Computed values

δ-molybdenum mononitride in P6₃mc was studied in GGA-PBEsol, where its volume equals 10 Å³ per atom. Experiment gives it a volume of 10.01 Å³/atom (diffraction).
Within GGA-PBE, beta-disodium disulfide is found to have a volume of 23 Å³ per atom. Measurements on NaS (R-3m) find a volume of 26.23 Å³/atom (diffraction).
GeN₁₆Si₁₁ in P1 (under uniaxial strain of +1% in the [001] direction) was studied in r2SCAN meta-GGA, where its volume equals 11 Å³ per atom.
Within GGA-PBEsol, AlYO3 in P3m1 (+1% biaxial strain in the (0001) plane) is found to have a volume of 12 Å³ per atom. In the lab, unstrained AlYO3 (P63/mmc) shows a volume of 12.34 Å³/atom (diffraction).
Within PBE+D3(BJ), As₂I₂InTa in Pm (P = 1 GPa) is found to have a volume of 26 Å³ per atom.
C54 titanium disilicide in Fddd was studied in GGA-PBEsol, where its volume equals 14 Å³ per atom. Measurements on it find a volume of 14.14 Å³/atom (diffraction).
IrCoNi2Si4 in Pm was studied in PET-OMat-S (machine-learned potential), where its volume equals 13 Å³ per atom.
Al2PAs in R3m (-0.5% uniaxial strain along [1-100]) was studied in r²SCAN+D3(BJ), where its volume equals 21 Å³ per atom.
N₅V₂W₃ in P-6m2 was studied in rSCAN, where its volume equals 10 Å³ per atom.
Within MACE-MPA-0 (machine-learned potential), AlCoCu₂ in P4/mmm is found to have a volume of 12 Å³ per atom.
Within MACE-MPA-0 (machine-learned potential), C₇GeSi₇Sn in P3m1 (under uniaxial strain of +0.5% in the [0001] direction) is found to have a volume of 12 Å³ per atom.
AlSe in C2/m was studied in rev-vdW-DF2, where its volume equals 26 Å³ per atom.
Al₆La in Pm-3m was studied in MACE-MPA-0 (machine-learned potential), where its volume equals 31 Å³ per atom.
Within GGA-PBEsol, O₈Ru₂TiW in P2/m is found to have a volume of 11 Å³ per atom.
Within GGA-PBEsol, HfMoPt₈ in P-1 (under uniaxial strain of -1.2% in the [001] direction) is found to have a volume of 15 Å³ per atom.
Within PBE+D3(BJ), SSeTi in P6₃mc is found to have a volume of 20 Å³ per atom.
CuO₂Zn in P3m1 was studied in r2SCAN meta-GGA, where its volume equals 12 Å³ per atom.
tantalum monophosphide (TaP) in P-6m2 was studied in PW91, where its volume equals 16 Å³ per atom.
Within GGA-PBE, Cs2HfWCl6 in P-3m1 is found to have a volume of 29 Å³ per atom.
δ-tungsten mononitride in P-6m2 was studied in r2SCAN meta-GGA, where its volume equals 10 Å³ per atom. In experiments on it, the volume is 10.23 Å³/atom (diffraction).
γ-tritin tetranitride (P = 9 GPa) was studied in GGA-PBE, where its volume equals 13 Å³ per atom.
Cd₂IP in R3m (under uniaxial strain of +1% in the [1-100] direction) was studied in DFT-LDA, where its volume equals 30 Å³ per atom.
Within SevenNet-0 (machine-learned potential), La2ScAlO6 in P-6m2 is found to have a volume of 15 Å³ per atom.
Within GGA-PBEsol, As₂CuNiSr in I-4m2 (under uniaxial strain of -1.5% in the [100] direction) is found to have a volume of 18 Å³ per atom.